Simulation summary

## ZrCu2Cd [Fm-3m]
DFT-HSE06 results
lowest Γ-point phonon frequency excluding acoustic modes (imaginary reported as negative): 133.5 cm⁻¹

## SiGe4C [P3m1], at 6 GPa
DFT (LDA) results
lowest Γ-point phonon frequency excluding acoustic modes (imaginary reported as negative): 62.21 cm⁻¹

## zincblende GaAs [F-43m], under +6.75% shear between [001] and [110]
AM05 results
lowest Γ-point phonon frequency excluding acoustic modes (imaginary reported as negative): 255.3 cm⁻¹

## 4H-SnS2 [P63mc]
rev-vdW-DF2 results
lowest Γ-point phonon frequency excluding acoustic modes (imaginary reported as negative): 28.74 cm⁻¹
mean phonon thermal conductivity κph at a temperature of 300 K: 9.046 W m-1 K-1
lattice contribution to the thermal conductivity normal to the c axis at room temperature: 12.68 W m-1 K-1
c-axis component of the lattice thermal conductivity tensor at room temperature: 1.771 W m-1 K-1
directionally averaged lattice thermal conductivity at room temperature without isotope scattering: 9.232 W m-1 K-1
experiment: SnS2 (P-3m1): thermal conductivity = 3.45 W/(m K) (nanostructure, 16 nm, in the basal plane, 295 K, microfabricated thermoelectric measurement platform)

## Ge3SnC4 [Pm]
DFT-r2SCAN results
lowest Γ-point phonon frequency excluding acoustic modes (imaginary reported as negative): 66.72 cm⁻¹

## RbNS3 [R3m]
DFT-r2SCAN results
lowest Γ-point phonon frequency excluding acoustic modes (imaginary reported as negative): 50.36 cm⁻¹

## Li2TlAlSe2S2 [C2]
DFT-HSE06 results
lowest Γ-point phonon frequency excluding acoustic modes (imaginary reported as negative): 69.15 cm⁻¹

## Rb2KInI4 [P2/m]
DFT-PBEsol results
lowest Γ-point phonon frequency excluding acoustic modes (imaginary reported as negative): 22.01 cm⁻¹
direction-averaged optical dielectric constant: 3.596
n∞ (orientational average): 1.896

## LaHS2 [P21/m], -3% uniaxial strain along [100], other dimensions held
DFT-r2SCAN results
lowest Γ-point phonon frequency excluding acoustic modes (imaginary reported as negative): 69.85 cm⁻¹

## pyrite-type ZnO2, under biaxial strain of +3% in the (001) plane
DFT-PBEsol results
lowest Γ-point phonon frequency excluding acoustic modes (imaginary reported as negative): 116.8 cm⁻¹

## Ta2Si [I4/mcm]
vdW-DF3-opt2 results
lowest Γ-point phonon frequency excluding acoustic modes (imaginary reported as negative): 104.9 cm⁻¹

## Fe3Ge [Pm-3m], under biaxial strain of +1.6% in the (001) plane, other dimensions fixed
SevenNet-l3i5 (machine-learned potential) results
lowest Γ-point phonon frequency excluding acoustic modes (imaginary reported as negative): 118.0 cm⁻¹

## tetragonal KNbO3, uniaxial strain ∥ [001]: +2%
SevenNet-l3i5 (machine-learned potential) results
lowest Γ-point phonon frequency excluding acoustic modes (imaginary reported as negative): -85.17 cm⁻¹

## HgSe [Pnma], under biaxial strain of -1.5% in the (100) plane
PET-OMAD-S+D3(BJ) (machine-learned potential) results
remark: doubtful: it relaxed to a cell whose proportions differ from the given one's by over 8%
lowest Γ-point phonon frequency excluding acoustic modes (imaginary reported as negative): 19.03 cm⁻¹

## LaHf2Al4 [I4/mmm]
DFT-PBEsol results
lowest Γ-point phonon frequency excluding acoustic modes (imaginary reported as negative): 64.45 cm⁻¹

## CaSr3S4 [P4/mmm]
DFT-r2SCAN results
lowest Γ-point phonon frequency excluding acoustic modes (imaginary reported as negative): 65.26 cm⁻¹
mean phonon thermal conductivity κph at a temperature of 300 K: 8.181 W m-1 K-1
lattice contribution to the thermal conductivity normal to the c axis at room temperature: 9.001 W m-1 K-1
c-axis component of the lattice thermal conductivity tensor at room temperature: 6.540 W m-1 K-1
directionally averaged lattice thermal conductivity at room temperature without isotope scattering: 8.252 W m-1 K-1

## Ga2InAsS3 [Cm]
SevenNet-0 (machine-learned potential) results
lowest Γ-point phonon frequency excluding acoustic modes (imaginary reported as negative): 20.03 cm⁻¹

## Li2BaO2 [P-3m1]
MACE-MPA-0 (machine-learned potential) results
lowest Γ-point phonon frequency excluding acoustic modes (imaginary reported as negative): 138.3 cm⁻¹

## Sn2Si3C4Ge [P3m1]
DFT-PBEsol results
lowest Γ-point phonon frequency excluding acoustic modes (imaginary reported as negative): 67.93 cm⁻¹

## Sc3Au2Zn [P4/mmm]
DFT-r2SCAN results
lowest Γ-point phonon frequency excluding acoustic modes (imaginary reported as negative): 53.41 cm⁻¹

## CsNa2Bi [Pmmn]
DFT-r2SCAN results
lowest Γ-point phonon frequency excluding acoustic modes (imaginary reported as negative): 36.16 cm⁻¹

## In2Al5Sb7 [R3m], lattice parameters set to In2Ga5Sb7 values
MACE-MPA-0 (machine-learned potential) results
lowest Γ-point phonon frequency excluding acoustic modes (imaginary reported as negative): 23.98 cm⁻¹

## PoO2 [Fm-3m], +3% biaxial strain in the (001) plane
DFT-HSE06 results
lowest Γ-point phonon frequency excluding acoustic modes (imaginary reported as negative): -136.9 cm⁻¹

## Nb2Pd [I4/mcm], -2.4% biaxial strain in the (001) plane
DFT-r2SCAN results
lowest Γ-point phonon frequency excluding acoustic modes (imaginary reported as negative): 80.08 cm⁻¹

## Ti6O [P-31m]
DFT-HSE06 results
lowest Γ-point phonon frequency excluding acoustic modes (imaginary reported as negative): 174.8 cm⁻¹

## NaPbCl3 [Pm]
SevenNet-0 (machine-learned potential) results
lowest Γ-point phonon frequency excluding acoustic modes (imaginary reported as negative): 35.94 cm⁻¹

## InGa3AsSb3 [P3m1]
DFT-PBEsol results
lowest Γ-point phonon frequency excluding acoustic modes (imaginary reported as negative): 28.30 cm⁻¹

## Cd5SSe2Te2 [R3m]
PET-OMAD-S+D3(BJ) (machine-learned potential) results
lowest Γ-point phonon frequency excluding acoustic modes (imaginary reported as negative): 17.41 cm⁻¹
mean phonon thermal conductivity κph at a temperature of 300 K: 2.378 W m-1 K-1
lattice contribution to the thermal conductivity normal to the c axis at room temperature: 2.565 W m-1 K-1
c-axis component of the lattice thermal conductivity tensor at room temperature: 2.004 W m-1 K-1
directionally averaged lattice thermal conductivity at room temperature without isotope scattering: 2.402 W m-1 K-1

## ZnO [P63mc]
MACE-MPA-0 (machine-learned potential) results
lowest Γ-point phonon frequency excluding acoustic modes (imaginary reported as negative): 66.41 cm⁻¹

## HfTaSi2O7 [C2]
DFT-PBEsol results
lowest Γ-point phonon frequency excluding acoustic modes (imaginary reported as negative): 121.2 cm⁻¹

## AlBN2 [Pmc2_1], under biaxial strain of -1.2% in the (100) plane
DFT-r2SCAN results
lowest Γ-point phonon frequency excluding acoustic modes (imaginary reported as negative): 265.8 cm⁻¹
mean phonon thermal conductivity κph at a temperature of 300 K: 59.29 W m-1 K-1
directionally averaged lattice thermal conductivity at room temperature without isotope scattering: 60.23 W m-1 K-1

## V4Pd [I4/mmm]
PET-MAD-S 1.6 (machine-learned potential) results
lowest Γ-point phonon frequency excluding acoustic modes (imaginary reported as negative): 118.7 cm⁻¹